P2Te5 [Fdd2, No. 43] by DFT-PBEsol (remark: doubtful) -> ⟨ε∞⟩ 14.39, orientationally averaged refractive index in the long-wavelength limit 3.793
Sn3GeO8 [P-4m2], at 5 GPa by DFT (LDA) -> ⟨ε∞⟩ 3.892, orientationally averaged refractive index in the long-wavelength limit 1.973, Δn (ne − no) 0.014
Ag2HSeI [P21/m], on the lattice of K2HSeI by DFT-PBEsol (remark: doubtful: a control may not isolate what it is meant to, or may not be quite as described) -> ⟨ε∞⟩ 4.378
wakefieldite (yttrium orthovanadate) by r²SCAN+D3(BJ) -> ⟨ε∞⟩ 3.976, orientationally averaged refractive index in the long-wavelength limit 1.994, Δn (ne − no) 0.187 [experiment: refractive index = 2.1 (tetragonal, single crystal, average index), size of the birefringence = 0.2268 (single crystal, at 589 nm, positive uniaxial)]
CsInS2 [C2/c] by DFT-PBEsol -> ⟨ε∞⟩ 3.966, orientationally averaged refractive index in the long-wavelength limit 1.992
CsBeCl3 [C2/m, No. 12] by r²SCAN+D4 -> ⟨ε∞⟩ 2.498, orientationally averaged refractive index in the long-wavelength limit 1.581
BeCdO2 [P-4m2, No. 115] by DFT-PBEsol (remark: doubtful) -> ⟨ε∞⟩ 5.298, orientationally averaged refractive index in the long-wavelength limit 2.302
Fr2AgBiBr2Cl4 [I4/mmm, No. 139] by DFT-PBEsol -> ⟨ε∞⟩ 4.867, orientationally averaged refractive index in the long-wavelength limit 2.206
SrCa3Pb2Sn2O12 [P1, No. 1] by DFT-PBEsol -> ⟨ε∞⟩ 5.300, orientationally averaged refractive index in the long-wavelength limit 2.302
Si3GeN4 [Pm, No. 6] by r²SCAN+D3(BJ) -> ⟨ε∞⟩ 5.040, orientationally averaged refractive index in the long-wavelength limit 2.245
KNaSe6At2 [R3] by DFT-PBEsol (remark: doubtful) -> ⟨ε∞⟩ 7.928, orientationally averaged refractive index in the long-wavelength limit 2.816
CsRbK4Te2H2 [I4/mmm, No. 139], ε_[110] = -3%, uniaxial by DFT-r2SCAN -> ⟨ε∞⟩ 3.645, orientationally averaged refractive index in the long-wavelength limit 1.909
hafnium disulfide (HfS2) [C2/m, No. 12] by DFT-r2SCAN -> ⟨ε∞⟩ 8.413, orientationally averaged refractive index in the long-wavelength limit 2.901 [experiment: HfS2 (P-3m1): electronic permittivity = 6.2 (in the basal plane), refractive index = 2.49]
CaYAuTe3 [Cmcm, No. 63] by DFT-PBEsol (remark: doubtful) -> ⟨ε∞⟩ 12.32, orientationally averaged refractive index in the long-wavelength limit 3.510
Mg3ZnSe4 [P-43m] by PBEsol+D3(BJ) -> ⟨ε∞⟩ 5.350, orientationally averaged refractive index in the long-wavelength limit 2.313, Δn (ne − no) 0.000
Cs3KAu2Bi2 [Pm] by DFT-PBEsol (remark: doubtful) -> ⟨ε∞⟩ 8.571, orientationally averaged refractive index in the long-wavelength limit 2.928
Ag2MgHgF6 [R3], on the lattice of Na2MgHgF6 by DFT-PBEsol (remark: doubtful) -> ⟨ε∞⟩ 3.304, orientationally averaged refractive index in the long-wavelength limit 1.818
NaLuO2 [P6_3/mmc, No. 194] by AM05 -> ⟨ε∞⟩ 3.680, orientationally averaged refractive index in the long-wavelength limit 1.918, Δn (ne − no) -0.259
barium aluminum niobate (Ba2AlNbO6) [Fm-3m, No. 225] by DFT-PBEsol -> ⟨ε∞⟩ 4.943, average κL at room temperature 9.218 W/(m K), Tr(κL)/3 at room temperature with zero isotopic mass variance 9.251 W/(m K), orientationally averaged refractive index in the long-wavelength limit 2.223, Δn (ne − no) 0.000
MoW2N6 [C222], at 1 GPa by HLE16 (remark: doubtful) -> ⟨ε∞⟩ 14.59, orientationally averaged refractive index in the long-wavelength limit 3.820
Ba4Tl3InBi4 [Cm, No. 8] by r²SCAN+D4 (remark: doubtful) -> ⟨ε∞⟩ 14.12, orientationally averaged refractive index in the long-wavelength limit 3.757
Be3Cd2Zn2Se7 [R3m, No. 160] by DFT-PBEsol (remark: doubtful) -> ⟨ε∞⟩ 7.009, average κL at room temperature 6.956 W/(m K), basal-plane (⊥ c) lattice thermal conductivity at room temperature 8.177 W/(m K), κL along the c axis at room temperature 4.516 W/(m K), Tr(κL)/3 at room temperature with zero isotopic mass variance 7.338 W/(m K), orientationally averaged refractive index in the long-wavelength limit 2.647
AlIn3P4 [P-43m, No. 215], ε_[111] = -1%, uniaxial by DFT-PBEsol (remark: doubtful) -> ⟨ε∞⟩ 10.26, orientationally averaged refractive index in the long-wavelength limit 3.202
KLiO [Cmce], +1.5% shear strain between [100] and [010] by N12 -> ⟨ε∞⟩ 2.964, orientationally averaged refractive index in the long-wavelength limit 1.722